DFT results

PBE predicts that CoTa2O6 (P42/mnm) has a static dielectric constant of 38.1. In experiments on CoTa2O6 (P42/mnm), the static permittivity is 29 (microwave dielectric measurement).
QSGW predicts that tetragonal BiOI (P4/nmm) (on the r2SCAN+rVV10 structure) has a computed band gap of 2.94 eV. Experimentally, BiOI (P4/nmm) has a band gap of 1.9 eV (tetragonal, powder, UV-vis diffuse reflectance).
PBE+D3 gives KCu3S2 (C2/m, #12) a formation energy of -0.47 eV/atom.
PBE predicts that Ni3S2 (R32, #155) has a volume of 13.5 Å³/atom. Measurements on it find a volume of 13.50 Å³/atom (diffraction).
HSE06 gives D024 ZrPd3 a volume of 15.9 Å³/atom. Measurements on it find a volume of 15.74 Å³/atom (diffraction).
vdW-DF-cx gives Dy2S3 (Pnma, #62) (remark: 4f levels left out) a computed band gap of 0.61 eV. Measurements on it find a band gap of 1.77 eV (orthorhombic).
MACE-MPA-0 (a learned potential that was trained on PBE), at its own relaxed structure and not DFT's gives Cd3As2 (I4_1/acd, #142) a formation energy of -0.10 eV/atom. When it is measured, the formation enthalpy is -39 kJ/mol, or -0.08 eV/atom (298 K, thermochemical tables).
MS2 gives cubic Cu3N a formation energy of 0.38 eV/atom. As measured, it has a formation enthalpy of 74.4 kJ/mol (D0_9, 298.15 K).
RPBE predicts that alpha-SrTa2O6 has a formation energy of -2.86 eV/atom.
r2SCANh gives γ-CuI (F-43m) an electronic permittivity of 5.17. In the lab, it shows an electronic permittivity of 5.5 (optical dielectric constant).
AM05 predicts that ErAu2 (I4/mmm, #139) has a lattice constant a of 3.645 Å and a lattice constant c of 8.872 Å. Measurements on ErAu2 (I4/mmm) find a = 3.662, c = 8.92 Å (diffraction).
r2SCAN-L gives B4C (Cm, #8) a lattice constant a of 8.762 Å, a lattice constant b of 5.599 Å, a lattice constant c of 5.051 Å and a cell angle β of 118.83 degrees.
OFR2 gives B1 CrN a volume of 8.7 Å³/atom. Measurements on CrN (Fm-3m) find a volume of 8.92 Å³/atom (diffraction).
revPBE+D3 predicts that Li2GeO3 (Cmc21) has an electronic permittivity of 3.04.
rVV10 predicts that chalcopyrite AgInS2 has a computed least direct gap of 0.12 eV. In the lab, it shows a band gap of 1.9 eV (chalcopyrite, 298 K, low-temperature form).
B3LYP gives cubic KTaO3 (remark: of the electrons alone, at long wavelengths) a refractive index of 2.14 and a birefringence of 0.000. Experimentally, it has a refractive index of 2.2 (at 632.8 nm).
HSE06 gives wolframite InTaO4 (P2/c) a lattice constant b of 5.793 Å, a lattice constant c of 5.160 Å and a cell angle β of 91.38 degrees. Measurements on it find a = 4.826, b = 5.775, c = 5.155 Å (wolframite, powder XRD, on the paper's own axes).
evGW0 predicts that alpha-Bi2O3 (P21/c) (on the r2SCAN structure) has a computed least direct gap of 3.84 eV. In experiments on Bi2O3 (β, tetragonal, P-421c), the band gap is 2.58 eV.
HSE06 predicts that alpha-Li2IrO3 (C2/m, #12) has an elastic constant C33 of 187 GPa, an elastic constant C44 of 45.1 GPa and an elastic constant C66 of 59.8 GPa.
r2SCAN predicts that C16 Zr2Ni has a lattice constant a of 6.472 Å and a lattice constant c of 5.245 Å. Experiment gives it a = 6.509, c = 5.259 Å (303 K, powder XRD).
PBE predicts that CsBi3Se5 (Pnma, #62) has a formation energy of -0.59 eV/atom.
PBE gives alpha-MoSi2 (I4/mmm, #139) a bulk modulus of 206 GPa. Experimentally, it has a bulk modulus of 193.5 GPa (tetragonal, about 96% dense, 6.041 g/cc).
vdW-DF2 predicts that VMoO5 (P4/n, #85) has a spin moment of V of 0.55 μB. When VMoO5 (P4/n) is measured, the ordered moment is 0.41 μB (for V, 2 K, neutron powder diffraction).
r2SCAN+D4 gives FeTe2O5Br (P2_1/c, #14) (remark: in its own antiferromagnetic order) a magnetic moment of 0.00 μB/atom.
PBE+D3 gives Ca2AlTaO6 (P21/c) a lattice constant a of 5.364 Å, a lattice constant b of 5.438 Å, a lattice constant c of 9.310 Å and a cell angle β of 125.04 degrees.
HSE06 gives CoSn-type RhPb a formation energy of -0.29 eV/atom. Experimentally, RhPb (P6/mmm) has a formation enthalpy of -33 kJ/mol (high-temperature direct synthesis calorimetry).
PBE predicts that L21 Ru2VSi has a spin moment of V of 0.82 μB.
r2SCAN+D4 predicts that orthorhombic ZnSb (Pbca) has a volume of 24.1 Å³/atom. In experiments on it, the volume is 24.41 Å³/atom (diffraction).
BEEF-vdW predicts that La2O2Te (I4/mmm, #139) has a lattice constant a of 4.158 Å and a lattice constant c of 13.241 Å. In the lab, it shows a = 4.123, c = 13.096 Å (X-ray diffraction).
revPBE gives Ni2P (P-62m) a formation energy of -0.46 eV/atom. As measured, it has a formation enthalpy of -44 kcal/mol (298 K).
r2SCAN+rVV10 gives hcp Cd (P63/mmc) a lattice constant a of 2.948 Å and a lattice constant c of 5.690 Å. When Cd (P63/mmc) is measured, a = 2.979, c = 5.616 Å (hcp, polycrystal, 298 K, powder x-ray diffraction).
HSEsol gives Ni3Sn4 (C2/m, #12) a bulk modulus of 126 GPa.